{"formula": "cubic InP", "sg": "#216", "xc": "vdW-DF3-opt2", "remark": "without LO-TO splitting", "top zone-centre optical mode [1/cm]": 291, "experimental value": "highest zone-centre phonon 304 cm⁻¹ (at room temperature, by Raman scattering, on a single crystal)"}
{"formula": "1T-ZrSe2", "xc": "r2SCANh", "remark": "without LO-TO splitting", "top zone-centre optical mode [1/cm]": 254}
{"formula": "CsCl-type CsBr", "sg": "#221", "xc": "r2SCAN+rVV10", "remark": "without LO-TO splitting", "top zone-centre optical mode [1/cm]": 78, "experimental value": "highest zone-centre phonon 76.39 cm⁻¹ (measured phonon dispersion)"}
{"formula": "Rb2ZrF6", "sg": "#164", "xc": "PBE+D3", "remark": "without LO-TO splitting", "top zone-centre optical mode [1/cm]": 560}